inverse Heusler Mn2CoSi (F-43m) | RPBE (remark: doubtful) | DOS near EF (about ±0.2 eV) 0.735 states/eV per atom | mean Fermi velocity ⟨vF⟩ 1.417 10⁵ m/s | DOS spin polarization near EF 99.46 % | largest atomic spin magnetic moment 2.744 μ_B
LuGaO3 (P63/mmc), -3.6% uniaxial strain along [1-100] | MACE-MPA-0+D3(BJ) (machine-learned potential) | wavenumber of the lowest-lying optical phonon at the Brillouin zone centre (negative if imaginary) 72.07 cm^-1
β-GaAlO3 (C2/m), +1.2% biaxial strain in the (010) plane | PET-MAD-S 1.6 (machine-learned potential) | volume 10.0 A^3/atom
Ti2VTa2C5 (R-3m), -1.5% biaxial strain in the (0001) plane | r²SCAN (remark: doubtful: the k-mesh, or the interpolation on it, may be too coarse) | DOS near EF (about ±0.2 eV) 0.303 states/eV per atom
RuTiCN (P63mc), at 6 GPa | PET-OMAD-S (machine-learned potential) | volume 9.7 A^3/atom
tantalum pentoxide (Ta2O5) (Cmmm), -2.4% biaxial strain in the (001) plane | HSE06@PBE | computed minimum direct energy gap 4.472 eV [lab value: unstrained Ta2O5 (Amm2): band gap 4.0 eV (powder, diffuse reflectance)]
zinc-blende aluminum phosphide | PET-OMat-S+D3(BJ) (machine-learned potential) | Vickers hardness predicted by an empirical model 7.196 GPa | speed of sound (longitudinal, polycrystalline) 7.985 km s⁻¹ | vt (polycrystal) 4.480 km s⁻¹ | Debye characteristic temperature from elastic data 544.4 K [lab value: Knoop hardness 500 kgf/mm² (zincblende, 300 K), Debye temperature 687 K (300 K)]
Al7As4Sb3 (R3m), -4.5% biaxial strain in the (0001) plane, other dimensions held | PBE (remark: doubtful: the gap is so narrow that the bands may be inverted) | hole eff. mass (directional harmonic avg.) 0.282 mₑ
MgZn2O3 (Cm), Cm order with 50% unlike pairs | LDA | E_rel (reference: Cm ordering, 44% unlike pairs) -0.555 meV atom⁻¹
CdMn4S5 (R-3m), -0.75% biaxial strain in the (0001) plane | PBEsol | DOS near EF (about ±0.2 eV) 0.475 states/eV per atom | DOS spin polarization near EF -16.63 % | largest atomic spin magnetic moment 3.866 μ_B | ⟨σ∥⟩ (tension positive) -0.844 GPa
Ag2PNS4 (Cm) | LDA | DOS near EF (about ±0.2 eV) 0.433 states/eV per atom
Hf3Si3N8 (R3) | PBE | a-axis length 9.251 Å | unit cell dimension c 6.713 Å | density 7.327 g/cm3 | avg. NN distance rNN 1.808 Å